First-principles data

| Crystal | Space group | System | Theory | Remark | Result | experiment |
|---|---|---|---|---|---|---|
| Zr2GeC | R-3m | - | LAK | - | average DOS within approximately ±0.2 eV of the Fermi level 0.406 states/eV per atom; average band velocity magnitude at E_F 5.556 10⁵ m/s | - |
| tetragonal tungsten oxytetrachloride | I4, No. 79 | - | HSE12+SOC | - | calculated minimum direct band gap 3.236 eV | - |
| Y2In2GaN5 | R-3m | - | TPSS | - | direction-averaged hole mass m_h (harmonic mean) 0.662 m_e | - |
| LuSc2S3 | P-3m1 | - | r²SCAN | doubtful | phonon-limited in-plane resistivity ρ_ab at room temperature 36.73 μΩ cm; c-axis resistivity due to electron-phonon scattering at room temperature 38.37 μΩ cm; λ_ep 0.942; 300 K electron mean free path 2.685 nm | - |
| cubic Fe1 Nb1 P1 | F-43m, No. 216 | - | PBEsol | - | direction-averaged hole mass m_h (harmonic mean) 0.881 m_e; Hill shear modulus 113.5 GPa; polycrystalline Young's modulus (Hill) 292.3 GPa; stiffness matrix element C11 383.1 GPa; stiffness matrix element C12 153.1 GPa | - |
| tetragonal perovskite lead titanate | - | +4.5% shear, axes [110] and [001] | HSE06 | - | mean nearest-neighbour (NN) spacing 1.954 Å; smallest first-neighbour distance of titanium 1.717 Å; largest Ti–ligand distance in the first coordination shell 1.998 Å | - |
| Hf2ZrSSe5 | Cm | -2% biaxial strain in the (001) plane | rVV10 | - | energy difference ΔE with respect to the unstrained lattice 8.715 meV atom⁻¹; ⟨σ_∥⟩ (tension positive) -2.834 GPa | - |
| monoclinic Al3 In1 P2 Sb2 | Cm, No. 8 | - | PET-OMat-S (machine-learned potential) | - | bulk modulus K 58 GPa | - |
| cubic tungsten triselenide | Pm-3m, No. 221 | (001)-plane biaxial strain: +0.8% | r2SCAN+SOC | - | V/N 30.1 Å^3/atom | - |
| PtZnSi | P4/nmm | - | r²SCAN | - | V/N 16.5 Å^3/atom | - |
| Mo2AsP | Pmc21 | - | r2SCAN+SOC | - | average DOS within approximately ±0.2 eV of the Fermi level 0.516 states/eV per atom | - |
| tetragonal Cd1 Sb4 Sn2 Zn1 | I-4, No. 82 | - | B3PW91 | - | calculated E_g 0.28 eV | - |
| Al2SiS | I-42d | - | HSE06 | - | calculated minimum direct band gap 2.177 eV | - |
| hexagonal Cu1 Ni2 Ru1 | P-6m2, No. 187 | - | HSE06 | - | enthalpy of formation 0.23 eV/atom | - |
| In2O3 | Pbcn | -3% biaxial strain in the (010) plane | r²SCAN | - | calculated E_g 1.69 eV | In2O3 (Ia-3): optical gap 3.75 eV (undoped) |
| tetragonal Al1 Au2 Ba1 Ga1 | I-4m2, No. 119 | - | HSE12 | - | average DOS within approximately ±0.2 eV of the Fermi level 0.416 states/eV per atom | - |
| monoclinic Pb5 Si3 | Cm, No. 8 | - | HSE06 | - | enthalpy of formation 0.42 eV/atom | - |
| trigonal O8 Sn1 Sr1 V2 | P-3m1, No. 164 | (11-20)-plane biaxial strain: -3% | r²SCAN | - | lattice parameter along the a axis 5.478 Å; unit-cell edge length c 6.668 Å; crystallographic density D_x 4.070 g cm⁻³; mean nearest-neighbour (NN) spacing 1.787 Å; smallest first-neighbour distance of oxygen 1.629 Å; largest O–ligand distance in the first coordination shell 1.732 Å | - |
| ZnGeN2 | R-3m | on the lattice of ZnSiN2 | GLLB-SC | - | calculated minimum direct band gap 2.783 eV | unstrained ZnGeN2 (Pna21): band gap 3.2 eV (powder, diffuse reflectance at room temperature) |
| hexagonal C8 Y1 | P6/mmm, No. 191 | - | vdW-DF3-opt2 | - | enthalpy of formation -0.04 eV/atom | - |
| orthorhombic In4 P3 Sb1 | Pmm2, No. 25 | - | LDA | - | Hill shear modulus 29.74 GPa; polycrystalline Young's modulus (Hill) 77.07 GPa; polycrystalline Poisson's ratio ν (Hill average) 0.296; calculated Vickers hardness (empirical relation) 4.491 GPa; longitudinal acoustic velocity (polycrystalline average) 4.425 km/s; transverse elastic wave velocity in the polycrystal 2.383 km/s | - |
| rhombohedral Ca1 O2 Zn1 | R-3m, No. 166 | cell parameters taken from SrZnO2 | HSE06 | - | calculated minimum direct band gap 4.081 eV | - |
| wurtzite boron arsenide | P63mc, No. 186 | - | CAM-B3LYP | - | calculated minimum direct band gap 5.971 eV | BAs (F-43m): smallest direct gap 4.12 eV (298 K, ellipsometry) |
| RbBe2F5 | C2 | +4.5% shear strain between [001] and [010] | PBEsol | - | energy difference ΔE with respect to the unstrained lattice 1.071 meV atom⁻¹; stress in shear 0.534 GPa | - |